Computed values

Calculations on WNbCN (space group Pm) with DFT-PBEsol yield a calculated band gap of 0.00 eV.

When InBr (Cmcm) is measured, the band gap is 2.13 eV (an indirect exciton gap, at 2 K, by wavelength-modulated absorption, on a single crystal). With HSE06@PBE, we obtain for InBr (space group Cmcm) (+2% uniaxial strain along [100], other dimensions held) a calculated band gap of 1.51 eV.

With DFT (LDA), we obtain for Ge3Si3N8 (space group Pm) a calculated band gap of 3.34 eV.

With DFT (r2SCAN), we obtain for PbZnSeTe (space group P3m1) a calculated band gap of 0.62 eV.

With PBE0, we obtain for Al2Se2ClBr (space group Pmm2) ((001) plane strained biaxially by -1.2%) a calculated band gap of 2.55 eV.

Calculations on HfSi7C8 (space group Pm) with optB86b-vdW yield a calculated band gap of 1.57 eV.

As measured, Cu2CdGeSe4 (I-42m) has a band gap of 1.14 eV (powder, external quantum efficiency edge). Calculations on stannite Cu2CdGeSe4 with PBEsol0 yield a calculated band gap of 1.12 eV.

In the lab, unstrained FePd3 (Pm-3m) shows a band gap of 0 eV (a metal, no gap). With DFT-PBEsol, we obtain for L12 FePd3 (space group Pm-3m) (+1.6% biaxial strain in the (110) plane) a calculated band gap of 0.00 eV.

Experimentally, Al0.5Ga1.5O3 (alloy, monoclinic beta, C2/m) has a band gap of 5.15 eV (film, XPS energy loss onset). With DFT-PBEsol, we obtain for Ga3AlO6 (space group Cm) a calculated band gap of 2.40 eV.

Experiment gives unstrained Cr2N (Fe2N type, P63/mmc) a band gap of 0 eV (metallic, no gap). Calculations on Cr2N (space group P-31m) (in the Ta2N lattice) with DFT-PBEsol yield a calculated band gap of 0.00 eV.

With r2SCAN+rVV10, we obtain for HfNb2TiSi8 (space group Cm) a calculated band gap of 0.00 eV.

As measured, unstrained BN (hexagonal, P63/mmc) has a band gap of 5.96 eV (quasi-direct). Calculations on h-BN (space group P63/mmc) ([1-100] axis strained uniaxially by -2.4%) with PBE+rVV10L yield a calculated band gap of 3.58 eV.

Calculations on MnZn3 (space group Pm-3m) with BLYP (remark: not the ground state) yield a calculated band gap of 0.00 eV.

Calculations on TiSiO4 (space group F-43m) with DFT-PBE yield a calculated band gap of 4.00 eV.

Calculations on MgSn2O5 (space group Cmcm) (P = 5 GPa) with BLYP yield a calculated band gap of 2.10 eV.

Calculations on CsCl-type YRh (P = 4 GPa) with DFT-PBEsol yield a calculated band gap of 0.00 eV.

Measurements on unstrained GeBiSbTe4 (trigonal, R-3m) find a band gap of 0.2 eV. With hybrid DFT (HSE06), we obtain for GeBiSbTe4 (space group R3m) ((0001) plane strained biaxially by -1%) a calculated band gap of 0.39 eV.

When unstrained AlAs (cubic, F-43m) is measured, the band gap is 2.16 eV (indirect). With GW (G0W0 from PBE), we obtain for wurtzite AlAs (space group P63mc) (-3% biaxial strain in the (10-10) plane, other dimensions held) a calculated band gap of 2.11 eV.

With hybrid DFT (HSE06), we obtain for Ga3AlPAs3 (space group Pm) a calculated band gap of 1.86 eV.

With HSE06@PBE, we obtain for CsRbO (space group F-43m) ((001) plane strained biaxially by -1%) a calculated band gap of 3.14 eV.

Measurements on WSe2 (P63/mmc) find a band gap of 1.2 eV (n-type). With GW (G0W0 from PBE), we obtain for 2H-WSe2 (space group P63/mmc) ((0001) plane strained biaxially by -2.25%) a calculated band gap of 1.27 eV.

With DFT-PBEsol, we obtain for Si2GeO6 (space group C222) ((001) plane strained biaxially by +1%) a calculated band gap of 4.28 eV.

With PBE+U, we obtain for NaFeF3 (space group Cmcm) ((001)-layered antiferromagnetic order) a calculated band gap of 2.53 eV.

Calculations on Bi2RuAlO6 (space group I4/m) with HSE03 yield a calculated band gap of 0.00 eV.